Computed values

Measurements on YPd3 (Pm-3m) find a volume of 16.89 Å³/atom (diffraction). LDA predicts that L12 YPd3 in Pm-3m has a volume of 16.2 Å³ per atom.